Simulation summary

* SrS2 (#15): HSE06 V/N 25.7 Å³/atom
* RbLi2SbBr6 (#148): MACE-MPA-0 (machine-learned potential) C44 5.23 GPa, ν (Hill average) 0.293, vL (polycrystal) 2.739 km/s, speed of sound (shear waves, polycrystal) 1.482 km/s, θD^el 148.8 K
* orthorhombic CuGeO3 (#51): HSE06+D3(BJ) (remark: not the ground state) calculated largest eigenvalue gap in the neighborhood of the Fermi level 3.346 eV, calculated E_LUMO − E_HOMO 3.346 eV, largest local magnetic moment (spin contribution) 0.775 μB; vs expt.: band gap = 3.5 eV (orthorhombic chain germanate, optical absorption)
* Y3AlSe2, (001)-oriented film, about 13 Å thick (on the ordered crystal's own axes), with Lu for the outermost Y: HSE12s calculated band gap 0.00 eV